Computed values

formula  space group  system  theory  remark  volume [Å3/atom]  expt.
ZnAu3V2  P4/mmm  -  PET-OMat-S (machine-learned potential)  -  16  -
Mn6Si  R-3m  -  HSEsol  doubtful: the run may have ended in a false, metastable or unconverged electronic or spin state  15  -
HgSn4Se5  R-3m  -  PET-OMat-S (machine-learned potential)  -  27  -
Mo5Mn  Cmmm  -  PET-OMat-S (machine-learned potential)  not the ground state  15  -
CoMn4Ta5  P4/mmm  -  DFT-r2SCAN  -  14  -
hexagonal WC  -  -1.5% uniaxial strain along [11-20]  SOGGA  -  10  unstrained WC (P-6m2): volume = 10.32 Å³/atom (diffraction)
Ga2MgSiAs4  Ama2  -  DFT-PBEsol  -  23  -
YGe2  I41/amd  +2% biaxial strain in the (001) plane  DFT-r2SCAN  -  22  -
Sn2ReMnNd2  P-4m2  at 1.5 GPa  MACE-MPA-0 (machine-learned potential)  -  24  -
PbGe3Te4  R-3m  -  DFT-r2SCAN  -  29  -
Pb2NiSr  Cmcm  at 3 GPa  DFT-PBEsol  -  25  -
Ir2Cu2Ag2Ni  P1  Cm order with 82% unlike pairs  MACE-MPA-0 (machine-learned potential)  -  14  -
CuAg2Sc3  P-3m1  -  DFT-r2SCAN  -  19  -
CsGeSbI6  P-31m  -  PET-OMAD-S+D3(BJ) (machine-learned potential)  -  41  -
AuAgCo4Zr6  I4/mmm  +0.5% uniaxial strain along [001]  DFT-PBEsol  -  17  -
Sr2NiO3I  P4/nmm  -  DFT-HSE06  -  19  -